DFT results

When MgZnSe2 (space group R-3m) is calculated with DFT (PBEsol) (remark: without LO-TO splitting), the highest optical phonon frequency at Γ is 269 1/cm.

When TaCoNiAl (space group P4mm) is calculated with SevenNet-0 (machine-learned potential) (remark: without LO-TO splitting), the highest optical phonon frequency at Γ is 280 1/cm.

We ran DFT (PBEsol) on Hf2TaC3 (space group P-3m1) (remark: doubtful; without LO-TO splitting) and found that its highest optical phonon frequency at Γ is 662 1/cm.

We ran PET-OMAD-S (machine-learned potential) on MoW2 (space group I4/mmm) (fixed NbW2 cell) (remark: without LO-TO splitting) and found that its highest optical phonon frequency at Γ is 229 1/cm.

In the lab, GaSb (zinc blende, F-43m) at ambient pressure shows a highest zone-centre phonon of 225.6 cm⁻¹ (Raman scattering). When gallium(III) antimonide-I (at p = 2 GPa) is calculated with DFT (PBEsol) (remark: without LO-TO splitting), the highest optical phonon frequency at Γ is 232 1/cm.

We ran r2SCAN meta-GGA on AlTaC2 (space group R-3m) (remark: without LO-TO splitting) and found that its highest optical phonon frequency at Γ is 761 1/cm.

When CuAl5 (space group P2/m) is calculated with EAM (force field) (remark: without LO-TO splitting), the highest optical phonon frequency at Γ is 307 1/cm.

When rock-salt titanium(IV) carbide is calculated with DFT-LDA (remark: without LO-TO splitting), the highest optical phonon frequency at Γ is 554 1/cm.

We ran DFT-LDA on B2 RhAl (space group Pm-3m) (remark: without LO-TO splitting) and found that its highest optical phonon frequency at Γ is 287 1/cm.

We ran DFT (PBEsol) on SrGaSnH (space group P3m1) (remark: without LO-TO splitting) and found that its highest optical phonon frequency at Γ is 1191 1/cm.

When AuAgLi2 (space group Fm-3m) is calculated with DFT (PBEsol) (remark: without LO-TO splitting), the highest optical phonon frequency at Γ is 403 1/cm.

We ran r2SCAN meta-GGA on TiNbMo2 (space group P2/m) (remark: without LO-TO splitting) and found that its highest optical phonon frequency at Γ is 274 1/cm.

We ran PET-OMat-S (machine-learned potential) on Y2ScGaN4 (space group R-3m) (remark: without LO-TO splitting) and found that its highest optical phonon frequency at Γ is 592 1/cm.

When MgZn2Se3 (space group I-4m2) is calculated with DFT (PBEsol) (remark: without LO-TO splitting), the highest optical phonon frequency at Γ is 320 1/cm.

Experiment gives unstrained Mg2Si (Fm-3m) a highest zone-centre phonon of 267 cm⁻¹ (at 300 K). When Mg2Si (space group Fm-3m) (-2.25% biaxial strain in the (001) plane, other dimensions held) is calculated with PBEsol+D3(BJ) (remark: without LO-TO splitting), the highest optical phonon frequency at Γ is 324 1/cm.

When NiCu2Hg (space group P4/mmm) is calculated with DFT-LDA (remark: without LO-TO splitting), the highest optical phonon frequency at Γ is 232 1/cm.